* InAlO2 (R-3m), keeping the AgAlO2 lattice: GGA-PBEsol mean density of states in a window of roughly ±0.2 eV centred on EF 0.103 states/eV per atom
* Fe3Pb2 (R-3m): LDA (VWN) total magnetic moment per atom 1.25 μB/atom
* FeCoAl2As2 (R-3m), under biaxial strain of +2% in the (11-20) plane: MACE-MPA-0 (machine-learned potential) cell volume per atom 15.4 Å³ per atom
* δ-molybdenum mononitride (P63mc), under biaxial strain of -1% in the (0001) plane: GGA-PBE cell volume per atom 10.0 Å³ per atom [experiment: unstrained MoN (P63mc): volume 10.01 Å³/atom (diffraction)]
* NaPF6 (sodium hexafluorophosphate) (Fm-3m): GGA-PBEsol effective mass of electrons 0.68 m0
* antifluorite dimagnesium carbide, under uniaxial strain of -3.6% in the [001] direction, other dimensions fixed: DFT-LDA calculated minimum direct band gap 1.940 eV
* Y3VAu5 (R-3): GGA-PBE maximum site-projected spin moment 2.200 μB
* YAlO3 (yttrium orthoaluminate) (R-3c): PET-OMat-S (machine-learned potential) (remark: doubtful: the cell is unstable against strain in DFT) elastic constant C44 109.6 GPa, VRH Poisson's ratio 0.399, speed of sound (longitudinal, polycrystalline) 6.861 km/s, S-wave velocity of the polycrystalline material 2.816 km/s, elastic Debye temperature θD 435.4 K [experiment: YAlO3 (Pnma): longitudinal speed of sound 8.13 km/s (at room temperature, from the elastic moduli and density); YAlO3 (perovskite structure, Pnma): transverse speed of sound 4.57 km/s (polycrystal)]
* Ag2CuSn (P-6m2), keeping the Pd2CuSn lattice: GGA-PBE mean density of states in a window of roughly ±0.2 eV centred on EF 0.424 states/eV per atom
* wurtzite indium nitride (P63mc), +1% biaxial (11-20) strain at constant perpendicular cell length: GFN1-xTB (tight binding) strain energy 1.880 meV per atom, average in-plane normal stress (+ tensile, − compressive) 1.696 GPa
* cubic perovskite cesium cadmium fluoride, +2% uniaxial deformation along [110]: GGA-PBE calculated minimum direct band gap 4.128 eV
* L12 TiNi3: r²SCAN K0 216 GPa
* Hf3NbO8 (Cmmm): GGA-PBEsol mass density 10.02 g/cc, average nearest-neighbour interatomic distance 2.159 Å, unit-cell edge length a 7.087 Å, unit-cell edge length b 9.994 Å, c-axis length 3.539 Å, mean bond length between the Nb site and its 8 nearest neighbours 2.155 Å
* In5Sb4Bi (Imm2), under biaxial strain of +1.5% in the (001) plane: GGA-PBEsol unit-cell edge length a 4.728 Å, unit-cell edge length b 23.55 Å, c-axis length 6.423 Å, mass density 5.900 g/cc, average nearest-neighbour interatomic distance 2.844 Å, shortest bond length from In to its first coordination sphere 2.835 Å
* NbSi4C4Sn (Imm2): MACE-MPA-0 (machine-learned potential) (remark: without LO-TO splitting) highest phonon wavenumber at q = 0 (without LO–TO splitting) 737 cm-1
* Hg2SSe (P-4m2): r²SCAN cell volume per atom 28.0 Å³ per atom
* SnSSe, sheet: GGA-PBEsol VBM depth below vacuum 6.14 eV
* CuSn4 (Ccce), under biaxial strain of +2% in the (001) plane: RPBE strain energy 4.816 meV per atom, average in-plane normal stress (+ tensile, − compressive) 1.289 GPa
* Sb4O3S3 (C2): PBE+D3 orientationally averaged effective hole mass (harmonic average) 0.906 m0
* Zr2GeSiO8 (Cmm2): LAK (remark: doubtful: it includes the strain energy of another functional's geometry) heat of formation -2.94 eV per atom
* Nb3MoS2Se6 (P3m1): GFN1-xTB (tight binding) (remark: doubtful: it relaxed to a cell whose proportions differ from the given one's by over 8%) mean density of states in a window of roughly ±0.4 eV centred on EF 0.791 states/eV per atom
* BiInN2 (P4/mmm): GGA-PBEsol K0 139 GPa
* Cd2TiSiO6 (Fm-3m): r²SCAN calculated Eg 1.15 eV
* NbSiC2 (P3m1), +2.4% uniaxial deformation along [0001]: MS2 mean density of states in a window of roughly ±0.4 eV centred on EF 0.215 states/eV per atom
* Pd2Pt2GeSi3 (Pm), keeping the Ni2Pt2GeSi3 lattice: GGA-PBEsol mean density of states in a window of roughly ±0.2 eV centred on EF 0.223 states/eV per atom
* CdS (P63mc), on the lattice of CdSe: r²SCAN G_VRH 19.17 GPa, Young's modulus E in the Hill approximation 48.03 GPa, elastic constant C11 59.72 GPa, elastic constant C12 21.64 GPa, elastic constant C13 15.96 GPa [experiment: unstrained CdS (P63mc): shear modulus 15 GPa, Young's modulus 45 GPa, C11 90.7 GPa; unstrained CdS (greenockite, P63mc): C12 54 GPa (single crystal, 298 K); unstrained CdS (hexagonal (6mm), P63mc): C13 46.4 GPa (single crystal)]
* CdZn4Te5 (I-4m2), +0.5% biaxial strain in the (001) plane: GGA-PBE ε⊥ (normal to the (001) plane) -0.557 %
* B4 zinc oxide, -2% uniaxial deformation along [1-100]: PW91 orientationally averaged effective hole mass (harmonic average) 0.475 m0, strain energy 1.592 meV per atom, uniaxial stress (+ tensile, − compressive) -2.149 GPa [experiment: unstrained ZnO (wurtzite, P63mc): hole mass 0.59 m_e]
* GaVC2 (P3m1), +4.5% uniaxial deformation along [0001]: SevenNet-l3i5 (machine-learned potential) strain energy 6.005 meV per atom, uniaxial stress (+ tensile, − compressive) 3.858 GPa
* TiCo2Pd (P4mm): MACE-MPA-0 (machine-learned potential) frequency of the lowest Γ-point optical mode (negative values denote imaginary frequencies) 102.6 cm-1
* CrAl3 (Pm-3m): MACE-MPA-0 (machine-learned potential) cell volume per atom 14.7 Å³ per atom
* KCr3O8 (C2/m): GGA-PBEsol cell volume per atom 14.8 Å³ per atom [experiment: volume 14.89 Å³/atom (diffraction)]